{"compound": "monoclinic NiFe₂Li₃O₆", "space_group": "C2/m, No. 12", "method": "PBE+U", "net magnetization [Bohr magnetons per atom]": 0.92}
{"compound": "monoclinic hafnium titanate (HfTiO₄)", "space_group": "P2₁/c, No. 14", "system": "sheared by +6.75% between the [001] and [010] axes", "method": "WC", "electron effective mass m* [mₑ]": 0.96}
{"compound": "hexagonal Al₆Ru₄EuSr", "space_group": "P6/mmm, No. 191", "method": "GGA-PBEsol", "volumetric mass density [g/cm3]": 6.324, "⟨dNN⟩ [Å]": 2.655, "a-axis length [Å]": 5.558, "c-axis length [Å]": 7.909, "mean distance between the strontium site and the 18 closest atoms [Å]": 3.345}
{"compound": "tetragonal TaBiLaKO₆", "space_group": "P4mm, No. 99", "method": "GGA-PBE", "a-axis length [Å]": 4.034, "c-axis length [Å]": 10.20, "volumetric mass density [g/cm3]": 6.645, "⟨dNN⟩ [Å]": 2.185}
{"compound": "trigonal Pt₃Co₅Ni₂", "space_group": "P3m1, No. 156", "method": "PW91", "electronic DOS in a window of about ±0.2 eV centered on the Fermi energy [states/eV per atom]": 0.920, "near-EF spin polarization [%]": -52.55, "maximum local spin moment [μB]": 1.871}
{"compound": "wurtzite magnesium oxide", "measured": "MgO (Fm-3m): density 3.58 g/cm³ (Irtran 5)", "method": "GGA-PBEsol", "volumetric mass density [g/cm3]": 2.828, "⟨dNN⟩ [Å]": 1.974, "a-axis length [Å]": 3.301, "c-axis length [Å]": 5.015, "closest interatomic contact involving magnesium [Å]": 1.974}
{"compound": "tetragonal nickel(II) oxide (NiO)", "space_group": "P4₂/mmc, No. 131", "system": "constrained to the CuO lattice", "measured": "unstrained NiO (Fm-3m): ordered moment 1.77 μB (for Ni)", "method": "LDA", "maximum local spin moment [μB]": 0.000}
{"compound": "orthorhombic Ti₇ZrSi₈", "space_group": "Pmmm, No. 47", "method": "GGA-PBEsol", "a-axis length [Å]": 4.159, "b [Å]": 7.321, "c-axis length [Å]": 7.633, "volumetric mass density [g/cm3]": 4.652, "⟨dNN⟩ [Å]": 2.614, "shortest Si nearest-neighbour distance [Å]": 2.582}
{"compound": "rhombohedral Re₃O₄", "space_group": "R3̄m, No. 166", "method": "TPSS", "electronic DOS in a window of about ±0.4 eV centered on the Fermi energy [states/eV per atom]": 0.449}
{"compound": "cubic perovskite rubidium zinc fluoride", "space_group": "Pm3̄m, No. 221", "system": "+1% equibiaxial strain in (110)", "measured": "unstrained RbZnF3 (Pm-3m): refractive index 1.508 (powder, at 589 nm, grain immersion)", "method": "GGA-PBEsol", "lowest zone-center optical phonon frequency (negative if imaginary) [cm^-1]": 110.2, "direction-averaged optical dielectric constant": 2.546, "long-wavelength refractive index n∞ averaged over polarisation directions": 1.596}
{"compound": "Pb3GeSn2", "space_group": "Imm2", "system": "+1.5% shear strain between [100] and [010]", "method": "PBE+D3", "electronic DOS in a window of about ±0.2 eV centered on the Fermi energy [states/eV per atom]": 0.212, "E(ε) − E(0) [meV/atom]": 0.278, "shear stress σs [GPa]": 0.156}
{"compound": "rhombohedral manganese(II) sulfide (MnS)", "space_group": "R3̄m, No. 166", "method": "GGA-PBE", "net magnetization [Bohr magnetons per atom]": 0.00}
{"compound": "cubic zirconium dioxide", "measured": "volume 10.99 Å³/atom (diffraction)", "method": "GGA-PBEsol", "mean atomic volume [Å^3/atom]": 10.8}
{"compound": "orthorhombic CdHgSeTe", "space_group": "Amm2, No. 38", "method": "GGA-PBE", "electronic DOS in a window of about ±0.2 eV centered on the Fermi energy [states/eV per atom]": 0.223, "⟨vF⟩ [10⁵ m/s]": 7.238}
{"compound": "orthorhombic CrNaRbO₃", "space_group": "Cmcm, No. 63", "method": "r²SCAN", "calculated Eg sampled on the k-grid (possibly larger than the full-zone gap, set to 0 when less than 0.1 eV) [eV]": 0.20}
{"compound": "rhombohedral scandium aluminate (ScAlO₃)", "space_group": "R3̄c, No. 167", "method": "MACE-MPA-0 (machine-learned potential)", "formation energy [eV/atom]": -3.32}
{"compound": "tetragonal SnNiLa₂O₆", "space_group": "P4/mmm, No. 123", "method": "SCAN", "remark": "doubtful", "maximum local spin moment [μB]": 1.676}
{"compound": "orthorhombic NbTaP₂", "space_group": "Imm2, No. 44", "method": "r²SCAN", "mean atomic volume [Å^3/atom]": 15.9}
{"compound": "HfSnO4", "space_group": "P-4m2", "method": "AM05", "mean atomic volume [Å^3/atom]": 11.3}
{"compound": "TaMoSe₄", "system": "sheet", "method": "rev-vdW-DF2", "calculated band gap Eg [eV]": 0.00}
{"compound": "rhombohedral Ir₃Ru₄", "space_group": "R3̄m, No. 166", "method": "PET-OMat-S (machine-learned potential)", "K0 [GPa]": 313}
{"compound": "Pb2TiNbO6", "space_group": "Amm2", "method": "optB86b-vdW", "electronic DOS in a window of about ±0.2 eV centered on the Fermi energy [states/eV per atom]": 0.278}
{"compound": "Re4S5SeTe2", "space_group": "P3m1", "system": "at 2 GPa", "method": "rev-vdW-DF2", "electronic DOS in a window of about ±0.4 eV centered on the Fermi energy [states/eV per atom]": 0.731}
{"compound": "rhombohedral Ga₅As₄Sb", "space_group": "R3m, No. 160", "system": "-3% equibiaxial strain in (101̄0)", "method": "vdW-DF-C09", "E(ε) − E(0) [meV/atom]": 17.97, "direction-averaged in-plane stress σip (positive for tension) [GPa]": -4.077}